First-principles data

Q: What does PET-OMat-S (machine-learned potential) give for scandium gallium aluminum oxide (ScGaAl2O6) (#164) ([0001] axis strained uniaxially by -1.5%)?
A: The energy relative to the unstrained structure is 1.834 meV atom⁻¹ and the stress along the uniaxial loading direction (positive for tension) is -3.868 GPa.

Q: What does r2SCAN give for fergusonite LuTaO4 (#15) (biaxially strained by -0.5% in the (001) plane)?
A: The mean atomic volume is 11.8 Å³/atom.
As measured, unstrained LuTaO4 (P2/c) has a volume of 11.92 Å³/atom (diffraction).

Task: estimate the HSE06@PBE result for Cd2ZnS2Se (P3m1).
Answer: calculated band-gap energy 1.57 eV

Task: estimate the rMS-RPBEl result for L12 Ni3Fe ((111) in-plane biaxial strain of +4.5%, no out-of-plane cell relaxation).
Answer: mean density of states in a window of roughly ±0.2 eV centred on EF 0.670 states/eV per atom, DOS spin polarization near EF -57.13 %, maximum local spin moment 3.165 μB, energy relative to the unstrained structure 57.68 meV atom⁻¹ and average in-plane normal stress (+ tensile, − compressive) 17.51 GPa
Experimentally, unstrained Fe0.25Ni0.75 (Pm-3m) has an ordered moment of 3.1 μB (single crystal, for Fe, 300 K, atomically ordered, neutron scattering).

Task: estimate the v2-sregTM result for Ta3Co5 (Cmmm).
Answer: reflectance R at λ = 589 nm 58.14 %, optical constant n at 589 nm 4.470, extinction coefficient κ (λ = 589 nm) 3.576, optical constant n at 193 nm 1.124 and extinction coefficient κ (λ = 193 nm) 2.737

Task: estimate the r2SCAN result for molybdenum nitride (MoN) (#62).
Answer: mean density of states in a window of roughly ±0.2 eV centred on EF 0.364 states/eV per atom

Q: What does MS2 give for BaPtTeS6 (#162) (remark: doubtful: it includes the strain energy of another functional's geometry)?
A: The energy relative to the P312 ordering is 110.7 meV atom⁻¹.

Task: estimate the r2SCAN result for iron nickel arsenide (FeNiAs) (#189) (↑↑ spin arrangement).
Answer: magnetic moment 0.94 Bohr magnetons per atom

Q: What does PBEsol give for nickel titanium oxide (Ni2Ti3O8) (#12)?
A: The maximum local spin moment is 1.488 μB.

Task: estimate the r2SCAN result for strontium platinum boride (SrPt3B) (#99).
Answer: bulk modulus B0 157 GPa

Q: What does HSE06 give for ordered K2PtTe1.5Se0.5 (#8)?
A: The calculated Eg^dir is 2.056 eV.

Task: estimate the AM05+U result for yttrium gold telluride (YAuTe2) (#164).
Answer: mean atomic volume 26.9 Å³/atom

Q: What does r2SCAN give for W3VMn8 intermetallic (#156)?
A: The mean density of states in a window of roughly ±0.4 eV centred on EF is 1.287 states/eV per atom.

Q: What does HSE06 give for Pd3Zn8 (C2/m)?
A: The mean density of states in a window of roughly ±0.4 eV centred on EF is 0.219 states/eV per atom.

Task: estimate the r2SCAN result for AmBi (R-3m).
Answer: mean density of states in a window of roughly ±0.4 eV centred on EF 1.753 states/eV per atom, Hill shear modulus 17.09 GPa, VRH Young's modulus 45.17 GPa, c11 64.88 GPa, c12 22.57 GPa and c13 38.19 GPa

Q: What does LDA (VWN) give for Au7Cu (I4/mmm) (remark: doubtful)?
A: The mean density of states in a window of roughly ±0.2 eV centred on EF is 0.262 states/eV per atom.